Calculated properties

[GGA-PBE] monoclinic GeSi3TiZr [C2]: volume = 15.9 Å³ per atom
[GGA-PBE] rhombohedral ordered Cd0.5Zn0.5O [R3m]: volume = 14.6 Å³ per atom
[GGA-PBEsol] orthorhombic BaO6SrTiZr [Pmm2], under biaxial strain of +1.5% in the (001) plane: volume = 13.7 Å³ per atom
[DFT-LDA] cubic thallium hexafluorosilicate (Tl2SiF6) [Fm-3m]: volume = 14.9 Å³ per atom
[GGA-PBEsol] S [P3121]: volume = 24.9 Å³ per atom; vs measured: S (Fddd): volume 25.76 Å³/atom (298 K, diffraction)
[CHGNet 0.3.0 (machine-learned potential)] rhombohedral Al2MgO6Sn [R32], under 12 GPa: volume = 9.3 Å³ per atom
[PET-OMat-S (machine-learned potential)] ferroelectric lithium niobate: volume = 11.1 Å³ per atom; vs measured: volume 10.55 Å³/atom (diffraction)
[rigid-ion Morse (force field)] orthorhombic ordered Mg0.4Zn0.6O [Imm2], [100] axis strained uniaxially by -2%: volume = 11.8 Å³ per atom
[MACE-MPA-0 (machine-learned potential)] cubic AlAs4B3 [P-43m]: volume = 16.0 Å³ per atom
[MACE-MPA-0 (machine-learned potential)] monoclinic ordered TiSi0.25Ge0.75 [Cm]: volume = 17.2 Å³ per atom
[GGA-PBEsol] Pb2ZrTiO6 [R3m]: volume = 13.3 Å³ per atom
[GGA-PBE] monoclinic C3GePb3Sn [Pm]: volume = 22.1 Å³ per atom